Computed values

According to GGA-PBEsol, monoclinic AuAgK4As2 (C2/m) has a mean atomic volume of 29 Å³ per atom.
According to GGA-PBE, LaZn3O4 (P-43m) has a mean atomic volume of 15 Å³ per atom.
At the PBE+D3(BJ) level, ZrTe2 (P-3m1) shows a mean atomic volume of 28 Å³ per atom.
According to GGA-PBEsol, AuCu3-type In3Sc (Pm-3m) has a mean atomic volume of 22 Å³ per atom. In the lab, it shows a volume of 22.18 Å³/atom (diffraction).
According to GGA-PBEsol, monoclinic AlGa4P2N3 (Cm) has a mean atomic volume of 14 Å³ per atom.
According to GGA-PBEsol, Ge3Sn3N8 (Pm) has a mean atomic volume of 14 Å³ per atom.
According to SevenNet-l3i5 (machine-learned potential), hexagonal CuCo (P-6m2) has a mean atomic volume of 11 Å³ per atom.
According to GGA-PBEsol, α-BiLi has a mean atomic volume of 24 Å³ per atom.
At the r²SCAN level, PdCuSn2 (R3) shows a mean atomic volume of 19 Å³ per atom.
At the GGA-PBE level, cubic ordered CdTe0.75S0.25 (P-43m) shows a mean atomic volume of 33 Å³ per atom.
According to PET-OMat-S (machine-learned potential), trigonal Na3As2PH18 (P-3m1) has a mean atomic volume of 10 Å³ per atom.
At the Tersoff (force field) level, B3 zinc(II) oxide shows a mean atomic volume of 12 Å³ per atom. As measured, ZnO (P63mc) has a volume of 11.80 Å³/atom (diffraction).
According to SevenNet-l3i5 (machine-learned potential), In5Al3P3Sb5 (Pm) has a mean atomic volume of 30 Å³ per atom.
According to PET-OMat-S (machine-learned potential), cubic PdTiSi (F-43m) has a mean atomic volume of 17 Å³ per atom.
At the GGA-PBE level, Zr2O2TeS (P21) shows a mean atomic volume of 17 Å³ per atom.
At the MACE-MPA-0 (machine-learned potential) level, orthorhombic Zn3S2Se (Imm2) shows a mean atomic volume of 21 Å³ per atom.
According to MACE-MPA-0 (machine-learned potential), CoCuSi2 (Pmc21) (remark: doubtful: it relaxed to a cell whose proportions differ from the given one's by over 8%) has a mean atomic volume of 12 Å³ per atom.
At the optB88-vdW level, tetragonal BiSrS2F (P4/nmm) shows a mean atomic volume of 23 Å³ per atom. As measured, it has a volume of 22.98 Å³/atom (300 K, diffraction).
According to SevenNet-0 (machine-learned potential), orthorhombic CoFeB2 (Amm2) has a mean atomic volume of 8 Å³ per atom.
According to MACE-MPA-0 (machine-learned potential), β-gallium(III) nitride has a mean atomic volume of 12 Å³ per atom. Experiment gives GaN (P63mc) a volume of 11.52 Å³/atom (diffraction).
At the GGA-PBE level, hexagonal CdMgCaS3 (P-62m) shows a mean atomic volume of 23 Å³ per atom.
At the SevenNet-0 (machine-learned potential) level, Li2TaNbO6 (R3) shows a mean atomic volume of 11 Å³ per atom.
At the PET-OMat-S (machine-learned potential) level, MgIn3 (I4/mmm) shows a mean atomic volume of 25 Å³ per atom.
According to r²SCAN, SiGe (P-6m2) has a mean atomic volume of 21 Å³ per atom.